DFT results

RbCl2 in I4/mmm, neutral interstitial argon, 30 atoms per supercell by hybrid DFT (HSE06) -> computed largest energy gap near the Fermi level 3.558 eV, computed E_gap (HOMO-LUMO) 3.558 eV
YScO3 in Pnma, Ti substituting for Sc, 1 in 8 by hybrid DFT (HSE06) -> computed largest energy gap near the Fermi level 3.062 eV, computed E_gap (HOMO-LUMO) 2.624 eV, M_tot per cell 1 Bohr magnetons, largest local spin magnetic moment μ_spin 0.734 Bohr magnetons [measured: YScO3 (phase not stated): band gap = 5.8 eV (film, co-sputtered on Ge)]
Cd2Zn2SSe3 in R3m, Br substituting for Se (next to 4 Zn), 1 in 12 by DFT (PBEsol) -> computed largest energy gap near the Fermi level 0.432 eV, computed E_gap (HOMO-LUMO) 0.000 eV
ScSb3S6 in P2_1/m by DD-PBE0 -> computed largest energy gap near the Fermi level 1.255 eV, computed E_gap (HOMO-LUMO) 1.255 eV
CdZnTe2 in Cm by hybrid DFT (HSE06) -> computed largest energy gap near the Fermi level 1.616 eV, computed E_gap (HOMO-LUMO) 1.616 eV
Tl2Cu2SnSe4 in Fmm2, neutral Tl-on-Sn antisite, 36-atom cell by hybrid DFT (HSE06) (remark: doubtful: a missing or small moment may come from starting with too little spin, or none) -> computed largest energy gap near the Fermi level 0.831 eV, computed E_gap (HOMO-LUMO) 0.000 eV
Sc3In2GaN6 in P-3m1, neutral nitrogen vacancy (next to 6 Sc), 36 atoms per supercell by hybrid DFT (HSE06) (remark: doubtful) -> computed largest energy gap near the Fermi level 0.820 eV
YAgSeTe in Cmm2, neutral tellurium-on-selenium antisite defect, 32 atoms per supercell by r2SCAN+D3(BJ)-ATM -> computed largest energy gap near the Fermi level 0.945 eV, computed E_gap (HOMO-LUMO) 0.945 eV
delafossite ScCuO2 in R-3m by DD-PBE0 -> computed largest energy gap near the Fermi level 3.641 eV, computed E_gap (HOMO-LUMO) 3.641 eV [measured: optical gap = 3.88 eV (3-layer polytype, powder, UV-vis absorption spectra)]
K2H2MnOF5 in P21/m, neutral Mn interstitial, 44-atom cell by revPBE0 (remark: not the ground state; doubtful: the result may owe much to the strain of another method's geometry) -> computed largest energy gap near the Fermi level 2.209 eV, computed E_gap (HOMO-LUMO) 0.939 eV
potassium chromite (KCrO2) in C2/m, tin-on-chromium substitution, substitution level 1/8 by hybrid DFT (HSE06) -> computed largest energy gap near the Fermi level 3.065 eV, computed E_gap (HOMO-LUMO) 1.011 eV, largest local spin magnetic moment μ_spin 2.888 Bohr magnetons
SnPS3, nanosheet by SCAN -> computed largest energy gap near the Fermi level 1.899 eV, computed E_gap (HOMO-LUMO) 1.899 eV
15R-ZnS in R3m by BEEF-vdW -> computed largest energy gap near the Fermi level 2.123 eV, computed E_gap (HOMO-LUMO) 2.123 eV [measured: ZnS (zincblende, F-43m): band gap = 3.66 eV (300 K, direct)]
selenium monosulfide (SeS) in P2_12_12_1 by r2SCAN+D3(BJ) -> computed largest energy gap near the Fermi level 1.460 eV, computed E_gap (HOMO-LUMO) 1.460 eV
rutile stannic oxide in P4_2/mnm by DD-PBE0 -> computed largest energy gap near the Fermi level 3.177 eV, computed E_gap (HOMO-LUMO) 3.177 eV [measured: band gap = 3.5 eV (rutile)]
RaSr3S4 in Cmmm, neutral strontium vacancy (site 1 of 2), 32 atoms per supercell by r2SCAN0 -> computed largest energy gap near the Fermi level 2.932 eV, computed E_gap (HOMO-LUMO) 0.612 eV, M_tot per cell 2 Bohr magnetons, largest local spin magnetic moment μ_spin 0.415 Bohr magnetons
galena (lead sulphide), magnesium-on-lead substitution, substitution level 1/16 by r2SCAN50 -> computed largest energy gap near the Fermi level 2.612 eV, computed E_gap (HOMO-LUMO) 2.612 eV [measured: undoped PbS (Fm-3m): band gap = 0.41 eV (powder, diffuse reflectance)]
YSc2Al3N6 in P-3m1 by PBE0 -> computed largest energy gap near the Fermi level 1.676 eV, computed E_gap (HOMO-LUMO) 1.676 eV
MnZn2O3 in Cc, Se substituting for O (site 1 of 3), 1 in 18 by hybrid DFT (HSE06) -> computed largest energy gap near the Fermi level 1.466 eV, computed E_gap (HOMO-LUMO) 1.466 eV, M_tot per cell 0.000 Bohr magnetons, largest local spin magnetic moment μ_spin 4.241 Bohr magnetons
Zn2InPN4 in Pmn2_1, iron-on-zinc substitution, substitution level 1/8 by hybrid DFT (HSE06) -> computed largest energy gap near the Fermi level 2.019 eV, computed E_gap (HOMO-LUMO) 2.019 eV, M_tot per cell 4 Bohr magnetons, largest local spin magnetic moment μ_spin 3.403 Bohr magnetons
Bi2Si3O9 in P6_3/m, selenium-on-oxygen substitution (next to 2 Si), substitution level 1/18 by DFT (r2SCAN) -> computed largest energy gap near the Fermi level 3.432 eV, computed E_gap (HOMO-LUMO) 3.432 eV
MgCoF4 in Cmmm, under +1% of biaxial strain in the (001) plane ({001} on the underlying tetragonal axes) by GW (G0W0 from HSE06) (remark: doubtful) -> computed largest energy gap near the Fermi level 7.385 eV
MgPb3S2Se2 in R3m, bismuth-on-lead substitution (next to 6 S), substitution level 1/12 by mTASK -> computed largest energy gap near the Fermi level 1.131 eV, computed E_gap (HOMO-LUMO) 0.000 eV
half-Heusler ZrPdGe by hybrid DFT (HSE06) -> computed largest energy gap near the Fermi level 0.884 eV, computed E_gap (HOMO-LUMO) 0.884 eV